| compound | space group | system | experimental value | theory | remark | result |
|---|---|---|---|---|---|---|
| rhombohedral HgBe3S2Te2 | No. 160 | - | - | PBE | - | hole mass (harmonic mean over directions) 0.325 m_e; shear modulus (Hill average) 31.28 GPa; Young's modulus (Hill average) 79.85 GPa; elastic constant C11 98.38 GPa; elastic constant C12 38.74 GPa |
| orthorhombic Ni12PtFeMn2 | No. 47 | -2% biaxial strain parallel to (010) | - | PBEsol | - | volume 10.8 Å³ per atom |
| orthorhombic AlGa2In2N5 | No. 20 | - | - | TASK | - | mean electron mass 0.17 electron masses |
| InAl2P3 | P3m1 | - | - | HSE06@PBE | - | computed band gap 1.96 eV |
| rhombohedral Cd2AsCl | No. 160 | +1.2% biaxial strain parallel to (0001) | - | PBEsol | - | computed band gap 0.00 eV |
| monoclinic Sn2CdPbS4 | No. 12 | - | - | LDA | - | volume 22.7 Å³ per atom |
| monoclinic SnSiGe2O8 | No. 10 | sheared by +3.38% between the [001] and [010] axes | - | HSE06@PBE | - | computed band gap 3.20 eV |
| tetragonal Cd3Zr | No. 139 | - | Cd3Zr (P4/mmm): volume = 20.99 Å³/atom (diffraction) | PET-OMAD-S (machine-learned potential) | - | volume 20.4 Å³ per atom |
| tetragonal In2PAs | No. 115 | -2% biaxial strain parallel to (100) | - | GFN1-xTB (tight binding) | without LO-TO splitting | top optical phonon 342 cm⁻¹ |
| BaInP | I41md | at 4.5 GPa | - | PBEsol | - | change in volume -9.002 % |
| rhombohedral SnZrPb2O6 | No. 160 | - | - | SCAN | doubtful: it includes the strain energy of another functional's geometry | energy of formation -2.23 eV per atom |
| trigonal HgGeNAs | No. 156 | - | - | LDA | - | volume 19.1 Å³ per atom |
| orthorhombic zinc silicon nitride | - | - | - | r2SCAN+SOC | - | volume 10.3 Å³ per atom |
| 19H-carborundum | - | +2% biaxial strain parallel to (10-10) | - | PET-OMat-S+D3(BJ) (machine-learned potential) | - | energy relative to the unstrained cell 13.59 meV/atom; mean in-plane stress, positive in tension 10.27 GPa |
| hexagonal HfSiC2 | No. 186 | - | - | PBE | without LO-TO splitting | top optical phonon 800 cm⁻¹ |
| tetragonal AlScLa2O6 | No. 123 | - | - | PBEsol | without LO-TO splitting | top optical phonon 754 cm⁻¹ |
| trigonal ZrSi7C8 | No. 156 | - | - | PET-OMat-S (machine-learned potential) | without LO-TO splitting | top optical phonon 889 cm⁻¹ |
| corundum-type indium sesquioxide | No. 167 | - | volume = 12.61 Å³/atom (diffraction) | SevenNet-0 (machine-learned potential) | - | volume 13.3 Å³ per atom |
| MgZn3O4 | Pm | at 2 GPa | - | PBE | - | volume 12.2 Å³ per atom |
| PbZn2PSb | P4mm | - | - | PBE | - | volume 26.0 Å³ per atom |
| rhombohedral AlIn3O6 | No. 146 | uniaxially strained by -2.4% along [0001] | - | SevenNet-l3i5 (machine-learned potential) | - | volume 11.8 Å³ per atom |
| Ni | Fm-3m | - | bulk modulus = 183 GPa (isothermal) | PBEsol | - | bulk modulus 228 GPa |
| rhombohedral Ta4B3 | No. 160 | - | - | r2SCAN | - | computed band gap 0.00 eV |
| trigonal Al2InScN4 | No. 156 | -2.25% biaxial strain parallel to (11-20) | - | LDA | - | mean electron mass 0.29 electron masses |